Simulation summary

Compound; Space group; experiment; Theory; Remark; Cell volume per atom [Å3/atom]
Ti₈Ta₄Co₃Ni; I4/mmm; -; DFT (r2SCAN); -; 15.3
Y₄Hf₂AsP₅; C2/m; -; PET-OMat-S (machine-learned potential); -; 21.2
Y₅ScGa₂O₂; Amm2; -; DFT (PBEsol); -; 19.7
Ta₂Rh₃; Fdd2; -; DFT (PBEsol); -; 15.2
RbMnVBr6; P312; -; PET-OMat-S (machine-learned potential); -; 34.9
ordered HgS₀.₂₅Se₀.₇₅; Amm2; -; DFT (r2SCAN); -; 28.8
KAlSeTe; I2₁2₁2₁; -; hybrid DFT (HSE06); -; 33.0
WRhAl₂; Cmmm; -; hybrid DFT (HSE06); -; 14.2
AgBC₄PN₃; R3m; -; DFT (PBEsol); -; 20.0
Rh₃In₂S₂; R3̄m; -; MS2; -; 17.5
BaCu₂P₂; I4/mmm; -; DFT (r2SCAN); -; 19.3
Mg₂VI₆; P3̄1m; -; HSE06+D3; -; 34.6
LaTiSb₂; P4/nmm; -; PET-MAD-S 1.6 (machine-learned potential); -; 26.9
Au3Sn2Bi; P21/m; -; DFT (r2SCAN); -; 23.9
LaCdGa₂Al₄; P4/mmm; -; DFT (PBEsol); -; 20.2
Lu2Si2O7; P43212; volume 11.70 Å³/atom (293 K, diffraction); DFT (r2SCAN); -; 11.7
InGa₃Al₂P₃Sb₂As; P1; -; DFT (PBEsol); -; 24.1
CoPt3; Pm-3m; volume 14.06 Å³/atom (diffraction); PET-OMat-S (machine-learned potential); -; 14.6
Au4Cu4Sn; I4/m; -; PET-OMAD-S (machine-learned potential); doubtful: it relaxed to a cell whose proportions differ from the given one's by over 8%; 15.3
TaRuCu₂Pt₂; Imm2; -; DFT (r2SCAN); -; 14.4
CaMoO₄; P4/nbm; CaMoO4 (I41/a): volume 12.99 Å³/atom (298 K, diffraction); MACE-MPA-0+D3(BJ) (machine-learned potential); -; 13.1
KCl₂F; P4/mmm; -; DFT (PBEsol); -; 24.0
Sr₂Ta₂O₇; C2/m; Sr2Ta2O7 (Cmc21): volume 13.84 Å³/atom (diffraction); DFT (r2SCAN); -; 17.8
Rb₂InGaAs₂O; Cm; -; DFT (r2SCAN); -; 26.2